First-principles data

| Crystal | Space group | Case | Method | Remark | Calculated band gap [eV] | experimental value |
|---|---|---|---|---|---|---|
| monoclinic PbLi2Rb2O4 | C2/m | - | DFT-HSE06 | - | 3.0 | - |
| orthorhombic ZnCu2SiTe4 | Fmm2 | - | DFT-HSE06 | - | 1.0 | ZnCu2SiTe4 (tetragonal, I-42m): band gap 1.47 eV |
| hexagonal Al3ZnCa3Ge2(10-10) | P-62m | 12.1 Å film | HISS | - | 0.0 | - |
| tetragonal Ga2Sr3O6(101) | I4/mmm | 7.6 Å film | DFT-r2SCAN | - | 2.0 | - |
| monoclinic Sn2CdPbS4 | Pm | atomically thin sheet, 2 layers | DFT-HSE06 | - | 0.2 | - |
| monoclinic Sn4AgAuNi2(010) | C2/m | 6.1 Å film | DFT-HSE06 | - | 0.0 | - |
| Ir2WTi3 | - | slab model of the (110) surface, about 9 Å thick ({110} on the underlying cubic axes), with Co for the outermost Ir | HSE03 | - | 0.0 | - |
| rhombohedral TiHfN2(11-20) | R-3m | 4.6 Å film | DFT-HSE06 | - | 0.0 | - |
| orthorhombic Nb3As2P(010) | Imm2 | 10.2 Å film | GAM | - | 0.0 | - |
| monoclinic AuCsC2 | C2/m | - | DFT-HSE06 | - | 2.9 | - |
| GaSn2Sb | I-42d | (110) surface, 6.7 Å film | DFT-HSE06 | - | 0.0 | - |
| orthorhombic SnWS3Se(110) | Imm2 | 15.3 Å film | HSE12s | - | 0.0 | - |
| TaW3 | Immm | (010) surface, 6.7 Å film | DFT-HSE06 | - | 0.0 | - |
| Pd6NiIn5 | Immm | (001) surface, 6.5 Å film | r²SCAN+rVV10 | - | 0.0 | - |
| trigonal ScBN2 | P3m1 | - | DFT-HSE06 | - | 3.4 | - |
| trigonal Sr2CN2F2(11-20) | P-3m1 | 10.0 Å film | DFT-HSE06 | - | 3.7 | - |
| tetragonal InFe2Ti | P4/mmm | - | DFT (LDA) | - | 0.0 | - |
| monoclinic BiSeCl | P21/m | - | HSE06+D3(BJ) | - | 1.6 | - |
| ZnCdGe2As4 | P1 | - | CAM-B3LYP | - | 3.0 | - |
| YAg2In | Fm-3m | (110) surface, 9.7 Å film | DFT-HSE06 | - | 0.0 | - |
| Fe3Pt | - | (100) film, about 7 Å thick, with Mn for the outermost Fe | DFT-HSE06 | - | 0.0 | - |
| orthorhombic NiCu2O3 | Pmmn | - | PBEsol+DMFT | not the ground state | 3.1 | - |
| orthorhombic AuRbCsP(010) | Ama2 | 11.4 Å film | DFT-HSE06 | - | 0.0 | - |
| CrRh2Co | I4/mmm | (100) surface, 3.7 Å film | DFT-HSE06 | - | 0.0 | - |
| tetragonal Co3ZrHf2 | P4/mmm | - | DFT-HSE06 | - | 0.0 | - |
| rhombohedral Pt6ScMg8(10-11) | R-3 | 12.3 Å film | rMS-RPBEl | - | 0.0 | - |
| Pd5Sn | R32 | (10-10) surface, 5.5 Å film | HSE12s | - | 0.0 | - |
| tetragonal Ga3Ni2Co2Hf | P-4m2 | - | TM | - | 0.0 | - |
| tetragonal ZnNdAsO | P4/nmm | - | DFT-PBEsol | - | 0.0 | band gap 1.9 eV (optical) |
| orthorhombic AgLaSi | Cmcm | - | HISS | - | 0.0 | - |
| CeAgSi2 | Cmcm | - | BEEF-vdW | - | 0.0 | - |
| monoclinic ZnMgSr4As4 | Cm | - | M06-SX | - | 1.5 | - |